First-principles data

Mg4YPt2 in P42/mnm, (001) surface, 4.4 Å film | hybrid DFT (HSE06) (remark: doubtful) | density of states within about 0.2 eV of the Fermi level: 0.666 states/eV per atom
Sc3Ga in Pm-3m, Si substituting for Ga, 25% Si | DFT (r2SCAN) | density of states within about 0.4 eV of the Fermi level: 1.326 states/eV per atom
BiSn5In2Ni4 in P-42m | DFT (r2SCAN) | volume: 20.4 Å³/atom
Y2LaMg5 in I4/mmm, neutral boron interstitial, 40-atom cell, from the pure elements | DFT (LDA) (remark: doubtful: it includes the strain energy of another functional's geometry) | formation energy: 0.19 eV
CdZn2STe2 in P3m1, (11-20) surface, 4.2 Å film | mBEEF (remark: doubtful: it includes the strain energy of another functional's geometry) | surface energy: 0.22 J/m2
BaHAt in P4/nmm, (100) surface plane, 9.4 Å film | DFT (r2SCAN) | electron affinity: 1.40 eV
ScYSi in I4/mmm, (100) surface plane, 4.2 Å film | DFT (r2SCAN) | surface energy: 1.26 J/m2
Ni2V3 in I4/mmm, (101) surface plane, 9.9 Å film | SCAN+rVV10 | work function: 4.42 eV
Rh5Sc6Ge in Immm, neutral germanium-on-rhodium antisite (site 3 of 3), 24-atom cell | DFT (r2SCAN) | density of states within about 0.4 eV of the Fermi level: 0.509 states/eV per atom
Ni2AgCuAl4 in Pmm2 | PET-OMat-S (machine-learned potential) | volume: 13.8 Å³/atom
Au6Ca3Si5Ge in Fmm2 | DFT (PBEsol) | density of states within about 0.4 eV of the Fermi level: 0.288 states/eV per atom | energy of mixing from CaAu2Ge2 and CaAu2Si2 in the I4/mmm structure: -0.075 meV/atom
Cd2Cu9Ca, film with its surfaces parallel to the (100) planes, about 8 Å thick, with Zn for the outermost Cd | hybrid DFT (HSE06) | work function: 4.30 eV
germanium monotelluride (GeTe) in P3m1, ultrathin sheet, 3 layers | HSE03+SOC (remark: doubtful: this k-mesh is coarse for a metal) | ionization potential: 4.81 eV
Al5Cu2Ni2Ru, film with its surfaces parallel to the (110) planes, about 8 Å thick (on the ordered crystal's own axes) | hybrid DFT (HSE06) | density of states within about 0.2 eV of the Fermi level: 0.283 states/eV per atom
Zn2CdMgO4 in I-4m2 | hybrid DFT (HSE06) | calculated band gap: 1.83 eV
Nb4Ba5LiO15 in R-3m | DFT (r2SCAN) | lattice constant a: 5.804 Å | lattice constant c: 35.75 Å [lab value: a = 5.801, c = 35.675 Å (298 K, diffraction)]